DFT results

HfNbC (Pnma) was studied in a learned potential, on slabs that it relaxed and DFT didn't, where its weighted surface energy ⟨γ⟩ from the Wulff construction (slabs optimised with an ML potential, not with DFT) equals 2.88 J m-2, its fractional contribution of the dominant facet family to the Wulff surface area, using MLFF-relaxed rather than DFT-relaxed slabs equals 26 %, its flatness of the equilibrium crystal shape from slabs relaxed with a machine-learning potential rather than DFT equals 1.111, its Wulff shape elongation (MLIP-relaxed slabs, no DFT relaxation) equals 1.01 and its ECS sphericity from MLFF-relaxed slabs without DFT relaxation equals 0.96.
Cs₂AgTaS₄ (No. 70) was studied in hybrid DFT (HSE06), where its theoretical E_gap equals 3.5 eV.
Within DFT (r2SCAN), Ca₃SiO₄Cl₂(001) (No. 14) is found to have a surface energy σ of 0.6 J m-2.
The (11-20) surface of MgTa2N3 (P63/mcm) was studied in RPBE, where its DFT-RPBE adsorption energy E_ads of H equals -0.933 eV.
Within r²SCAN+rVV10, NbF4 (I4/mmm) is found to have a formation energy per atom of -3.3 eV per atom.
Ce₂SbTe (No. 123) was studied in r²SCAN+rVV10 (remark: the magnetic order is undecided), where its net spin moment equals 0.0 Bohr magnetons per atom.
1T-zirconium(IV) selenide(0001) (No. 164) was studied in r²SCAN+rVV10, where its ionization potential equals 6.0 eV. Measurements on ZrSe2 (P-3m1) find an ionisation energy of 6.12 eV (single crystal, (001) face, photoemission).
GeSi₂As₃(20-1) (No. 12) was studied in r²SCAN+D4, where its ionization potential equals 5.3 eV.
A neutral S vacancy in ScIn3S6 (R3) was studied in DFT (r2SCAN), where its vacancy-induced Δμ_tot equals 0.00 μB.
CaZnGa₆ (No. 123) was studied in DFT (r2SCAN), where its average volume per atom equals 19 Å^3/atom.
ThTa₂O₇ (No. 12) was studied in DD-RSH-CAM with spin-orbit coupling, where its theoretical E_gap equals 5.3 eV.
Within the study of adsorption in HSE06 (starting from r²SCAN's structures), Ag₂CdSiSeS₃(010) (No. 8) is found to have an E_ads(H) from HSE06 of 1.14 eV.